Simulation summary

## Bi2Ge3O9 [P63/m]
SCAN results
B_0: 52 GPa

## orthorhombic PdSe2
DFT-r2SCAN results
formation energy from the elements: -0.32 eV/atom

## rhombohedral Bi2Te3 [R-3m]
vdW-DF3-opt2, Reuss's bound, as under hydrostatic pressure results
B_0: 29 GPa
lab value: bulk modulus = 37.4 GPa (at room temperature)

## rutile SnO2 [P42/mnm]
DFT-HSE06 results
formation energy from the elements: -1.69 eV/atom
lab value: formation enthalpy = -580.8 kJ/mol (298 K, combustion calorimetry)

## CdP4 [P21/c]
BLYP results
formation energy from the elements: -0.09 eV/atom

## CeSi [Pnma]
vdW-DF-cx results
spin magnetic moment of Ce: 0.59 μ_B

## Heusler Co2VGa
vdW-DF3-opt2 results
net magnetization: 0.50 μB per atom
lab value: saturation moment per atom = 0.48 μB

## Ca4PrO(BO3)3 [Cm]
revPBE results
mean atomic volume: 13.5 Å^3/atom
lab value: volume = 13.05 Å³/atom (296 K, diffraction)

## delta-WC
vdW-DF3-opt2 results
isotropic modulus of rigidity: 287 GPa
E_iso: 694 GPa
orientation-averaged Poisson's ratio: 0.209
second-order elastic constant C11: 715 GPa
second-order elastic constant C12: 239 GPa
second-order elastic constant C13: 179 GPa
lab value: shear modulus = 262 GPa (298 K), Young's modulus = 696 GPa (simple hexagonal), Poisson's ratio = 0.22 (298 K), C11 = 720 GPa (single crystal), C12 = 254 GPa (single crystal), C13 = 267 GPa (single crystal)

## kagome Fe3Sn2 [R-3m]
BEEF-vdW results
net magnetization: 1.30 μB per atom
lab value: net moment = 1.18 μB/atom (roughly, at 5 K)

## zinc-blende CuF
vdW-DF2 results
lattice constant a: 4.983 Å

## Ti3AlC2 [P63/mmc]
RPBE results
remark: the same as without the splitting, since it is a metal in RPBE
frequency of the highest optical mode at Γ with LO–TO splitting: 643 cm⁻¹